Computed values

We ran r2SCAN on wurtzite aluminum phosphide in P6<sub>3</sub>mc, no. 186 (-2.4% biaxial strain in the (11-20) plane) (remark: without LO-TO splitting) and found that its highest zone-center phonon is 455 cm⁻¹.
When the Dy-Fe-Co compound DyFeCo<sub>4</sub> in P-6m2, no. 187 (+1% biaxial strain in the (0001) plane) is calculated with PBEsol, the magnetic moment is 2.1 μB per atom.
We ran rev-vdW-DF2 on molybdenum tantalum telluride (MoTaTe<sub>4</sub>) in P-6m2, no. 187 (+2% biaxial strain in the (0001) plane) and found that its strain normal to the (0001) plane is -1.314 %.
We ran AM05 on GaAl<sub>2</sub>BN<sub>4</sub> in Aem2, no. 39 (remark: doubtful: it includes the strain energy of another functional's geometry) and found that its formation energy is -1.1 eV per atom.
We ran r2SCAN on lisitsynite (KBSi<sub>2</sub>O<sub>6</sub>) (-3% uniaxial strain along [001]) and found that its calculated band gap is 6.2 eV.
When SiGe in Pmma, no. 51 (-1% biaxial strain in the (010) plane) is calculated with GFN1-xTB (tight binding) (remark: without LO-TO splitting), the highest zone-center phonon is 450 cm⁻¹. Experimentally, Si0.5Ge0.5 (diamond-type random alloy, Fd-3m) has a highest zone-centre phonon of 490 cm⁻¹ (film, 300 K, Raman scattering).
When tin lead oxide (SnPbO<sub>2</sub>) in Pmn2<sub>1</sub>, no. 31 is calculated with PBE (remark: doubtful: it includes the strain energy of another functional's geometry), the formation energy is -1.1 eV per atom.
We ran r2SCAN on Ba2ZrHfO6 in P4/mmm (remark: doubtful) and found that its hole mass (harmonic mean over directions) is 1.232 m_e.
We ran GLLB-SC on Si<sub>2</sub>GeO<sub>6</sub> in C2, no. 5 (remark: doubtful) and found that its hole mass (harmonic mean over directions) is 3.982 m_e.
We ran HSE06 on HfNbVWO<sub>8</sub> in Pmmm, no. 47 and found that its magnetic moment is 0.3 μB per atom.
When Cs<sub>4</sub>ClBr<sub>3</sub> in Cmmm, no. 65 (-1.5% biaxial strain in the (001) plane) is calculated with PBE (remark: doubtful), the hole mass (harmonic mean over directions) is 1.627 m_e.
We ran PBEsol on a 2D form of indium gallium selenide (InGaSe<sub>2</sub>) and found that its mean distance to the nearest neighbour is 2.554 Å, its height between the outermost atoms is 5.095 Å, its lattice constant a is 3.862 Å and its mean distance from the Se site to its 3 nearest neighbours is 2.556 Å.
When Heusler NbRu<sub>2</sub>Al (at 3 GPa) is calculated with r2SCAN, the volume is 14 Å³ per atom. Experimentally, NbRu2Al (Fm-3m) at ambient pressure has a volume of 14.43 Å³/atom (diffraction).
When potassium cobalt zinc fluoride (K<sub>2</sub>CoZnF<sub>6</sub>) in P4/mmm, no. 123 is calculated with PBE+U, the volume is 14 Å³ per atom.
When a 2D form of Y<sub>2</sub>OSe<sub>2</sub> (on the lattice of Bi2OSe2) is calculated with PBE, the ionization energy is 4.8 eV.
When potassium lanthanum titanium oxide (KLaTi<sub>2</sub>O<sub>6</sub>) in Pmm2, no. 25 (on the lattice of KLaZr2O6) is calculated with PBE, the mean distance to the nearest neighbour is 2.084 Å and the mean distance from the Ti site to its 6 nearest neighbours is 2.110 Å.
We ran PBE+D3(BJ) on Hf2ZrSe3Te3 in P3m1 (-0.5% biaxial strain in the (0001) plane) and found that its volume is 26 Å³ per atom.
We ran LDA on α-gallium phosphate in P3<sub>1</sub>21, no. 152 (+2.4% biaxial strain in the (0001) plane) and found that its strain normal to the (0001) plane is -1.118 %.
We ran PBE on corundum vanadium sesquioxide in R-3c, no. 167 (+3% shear strain between [11-20] and [1-100]) (remark: doubtful) and found that its density of states within about 0.2 eV of the Fermi level is 0.271 states/eV per atom and its spin polarisation near the Fermi level is 35.48 %.
We ran rev-vdW-DF2 on wurtzite cadmium telluride and found that its elastic constant C33 is 65.57 GPa, its elastic constant C44 is 9.97 GPa, its Poisson's ratio (Hill average) is 0.354, its longitudinal speed of sound in a polycrystal is 3.093 km/s, its transverse speed of sound in a polycrystal is 1.468 km/s and its elastic Debye temperature is 149.8 K. Measurements on CdTe (F-43m) find a Poisson's ratio of 0.4. Measurements on CdTe (cubic, F-43m) find a Debye temperature of 160 K. Measurements on CdTe (zincblende, F-43m) find a longitudinal speed of sound of 3.4 km/s (300 K) and a transverse speed of sound of 1.7 km/s (300 K).
When the Ru-Rh-Ni-Al compound RuRhNiAl<sub>3</sub> in P4mm, no. 99 is calculated with PBE, the density is 7.265 g/cm³, the mean distance to the nearest neighbour is 2.551 Å, the lattice constant a is 3.002 Å, the lattice constant c is 8.713 Å and the mean distance from the Rh site to its 14 nearest neighbours is 2.766 Å.
When C3Si in P-4m2 (-2% biaxial strain in the (001) plane) is calculated with HSE06, the calculated smallest direct gap is 2.943 eV.
We ran PBEsol on hafnium zirconium titanium nitride (Hf<sub>2</sub>ZrTi<sub>2</sub>N<sub>5</sub>) in I4/mmm, no. 139 (+0.75% biaxial strain in the (001) plane) and found that its density of states within about 0.2 eV of the Fermi level is 0.404 states/eV per atom, its energy relative to the unstrained cell is 2.397 meV/atom and its mean in-plane stress, positive in tension is 4.870 GPa.
When TaPF in Cmmm, no. 65 is calculated with MACE-MPA-0 (machine-learned potential) (remark: doubtful: it relaxed to a cell whose proportions differ from the given one's by over 8%; without LO-TO splitting), the highest zone-center phonon is 455 cm⁻¹.
When indium gallium telluride (InGaTe<sub>2</sub>) in I4/mcm, no. 140 is calculated with PBE (remark: without LO-TO splitting), the highest zone-center phonon is 226 cm⁻¹.
We ran mBJ on barium titanium lead oxide (Ba<sub>3</sub>Ti<sub>2</sub>PbO<sub>9</sub>) in Amm2, no. 38 (at 16 GPa) and found that its calculated smallest direct gap is 3.121 eV.
We ran PBE on Ti<sub>2</sub>PdPtGeSi in Pmm2, no. 25 and found that its volume is 17 Å³ per atom.
When the Ti-Ta-Ru-Ni compound Ti<sub>2</sub>Ta<sub>2</sub>Ru<sub>5</sub>Ni in P4mm, no. 99 is calculated with LDA, the magnetic moment is 0.0 μB per atom.
We ran LDA on B<sub>2</sub>NP in R3m, no. 160 (remark: doubtful: the gap is so narrow that the bands may be crossed or inverted) and found that its calculated band gap is 0.1 eV.
When nickel diarsenide in C2/c, no. 15 (+2% uniaxial strain along [001]) is calculated with GW (G0W0 from PBE) (remark: doubtful: the step to a band edge, which was taken from another method's bands, may not hold here), the calculated band gap is 0.3 eV. When unstrained NiAs2 (β, rammelsbergite, marcasite type, Pnnm) is measured, the band gap is 0.05 eV (ceramic, approximate thermal gap from 400-500 K data, sintered sample, resistivity versus temperature).
We ran PBE on a 2D form of vanadium tin sulfide (VSnS<sub>4</sub>) and found that its work function is 6.0 eV.
We ran rVV10 on tungsten dioxide in P6<sub>3</sub>/mmc, no. 194 and found that its electron effective mass is 0.59 electron masses.